Calculated properties

PET-OMat-S (machine-learned potential) run on trigonal NiMnAsBr (#156), at 4 GPa finished: volume per atom = 17.4 Å^3/atom
rev-vdW-DF2 run on monoclinic As2SiTeO8 (#6) finished: volume per atom = 14.8 Å^3/atom
Stillinger-Weber (force field) run on hexagonal CdS finished: volume per atom = 24.8 Å^3/atom [measured: volume = 25.12 Å³/atom (diffraction)]
PET-OMat-S (machine-learned potential) run on hexagonal Ni6WTa (#187), -2.4% biaxial strain in the (0001) plane finished: volume per atom = 11.7 Å^3/atom
vdW-DF run on tetragonal Pd3Co2Si10 (#139), -1.6% biaxial strain in the (001) plane finished: volume per atom = 15.6 Å^3/atom
SevenNet-l3i5 (machine-learned potential) run on tetragonal SnTiBa2O6 (#123), at 12 GPa finished: volume per atom = 13.0 Å^3/atom
DFT-PBEsol run on rhombohedral ordered Ge0.1Si0.9 (#160) finished: volume per atom = 20.3 Å^3/atom
PET-OMat-S (machine-learned potential) run on trigonal Al8NAs4Sb3 (#156), at 0.5 GPa finished: volume per atom = 23.9 Å^3/atom